compound	space group	system	functional	remark	result	experiment
MgGeN2	I-42d	-	M06-SX	-	calculated band gap 4.42 eV	MgGeN2 (Pna21): band gap = 4.28 eV (film, optical transmittance)
Sn2ClF5	I4mm	on the lattice of Pb2ClF5	r2SCAN	-	lowest optical phonon at the zone centre (negative if imaginary) 19.60 cm⁻¹	-
Sr2PtRh3	R-3m	-	rev-vdW-DF2	-	volume 19.1 Å³ per atom	-
Cu2CdPbS2Te2	Fmm2	at 2 GPa	r2SCAN	without LO-TO splitting	highest zone-center phonon 270 cm⁻¹	-
Ti2MoS5Se	Cm	on the lattice of W2MoS5Se	HSE06+D3(BJ)	-	calculated band gap 0.00 eV	-
Mg2Sc6O	Fm-3m	-	HISS	-	volume 21.0 Å³ per atom	-
Mg3Sc2Os	P4/mmm	-	LDA	-	formation energy -0.25 eV per atom	-
HfSnSe2Te2	P-3m1	-3.6% uniaxial strain along [0001], other dimensions held	rev-vdW-DF2	-	calculated band gap 0.00 eV	-
La6Cu3Ni	Amm2	+1% uniaxial strain along [010], other dimensions held	r2SCAN	-	energy relative to the unstrained cell 0.573 meV/atom; uniaxial stress, positive in tension 0.678 GPa	-
IrRhAl2	Cmme	-	BEEF-vdW	-	density of states within about 0.2 eV of the Fermi level 0.525 states/eV per atom	-
3R-MoS2	R3m	-2.4% biaxial strain in the (0001) plane, other dimensions held	r²SCAN+D3(BJ)	-	calculated smallest direct gap 2.114 eV	-
Hf4Pt3NiGe4	R3m	-	r2SCAN	-	formation energy -0.98 eV per atom	-